We ran MACE-MPA-0 (machine-learned potential) on BaSrPb2O6 (space group P4mm) (remark: without LO-TO splitting) and found that its highest zone-center phonon is 591 cm⁻¹.

We ran DFT (PBE) on AgLaSeTe (space group No. 14) (remark: without LO-TO splitting) and found that its highest zone-center phonon is 165 cm⁻¹.

When BeCl2 (space group No. 72) (cell parameters taken from BeBr2) is calculated with MACE-MPA-0+D3(BJ) (machine-learned potential) (remark: without LO-TO splitting), the highest zone-center phonon is 678 cm⁻¹.

Experimentally, MoSSe (P3m1) has a highest zone-centre phonon of 442 cm⁻¹ (film, 1 layer, 10 K, Raman). When MoSSe (space group No. 187) is calculated with PBE+D3(BJ) (remark: without LO-TO splitting), the highest zone-center phonon is 456 cm⁻¹.

As measured, H2NiO2 (P-3m1) at ambient pressure has a highest zone-centre phonon of 3634 cm⁻¹ (powder, FTIR spectroscopy). We ran rev-vdW-DF2 on H2NiO2 (space group P-3m1) (at 1 GPa) (remark: without LO-TO splitting) and found that its highest zone-center phonon is 3593 cm⁻¹.

We ran SevenNet-0+D3(BJ) (machine-learned potential) on InLiBr4 (space group No. 65) (remark: without LO-TO splitting) and found that its highest zone-center phonon is 261 cm⁻¹.

As measured, SnO2 (rutile, P42/mnm) has a highest zone-centre phonon of 776 cm⁻¹ (B2g Raman). We ran DFT (PBEsol) on SnO2 (space group P3221) (remark: without LO-TO splitting) and found that its highest zone-center phonon is 752 cm⁻¹.

We ran PET-OMat-S (machine-learned potential) on ordered Sn0.5Ge0.25Si0.25 (space group No. 25) (under biaxial strain of +2% in the (001) plane) (remark: without LO-TO splitting) and found that its highest zone-center phonon is 315 cm⁻¹.

In experiments on Si (Fd-3m), the highest zone-centre phonon is 520 cm⁻¹ (Raman scattering). When diamond cubic Si (space group No. 227) is calculated with RPBE (remark: without LO-TO splitting), the highest zone-center phonon is 496 cm⁻¹.

When Al4CuRh (space group No. 123) is calculated with MACE-MPA-0 (machine-learned potential) (remark: without LO-TO splitting), the highest zone-center phonon is 346 cm⁻¹.

When Bi6LiSe8 (space group No. 148) is calculated with PET-OMAD-S (machine-learned potential) (remark: without LO-TO splitting), the highest zone-center phonon is 213 cm⁻¹.

We ran optB88-vdW on 1T-HfSe2 (space group P-3m1) (remark: without LO-TO splitting) and found that its highest zone-center phonon is 209 cm⁻¹.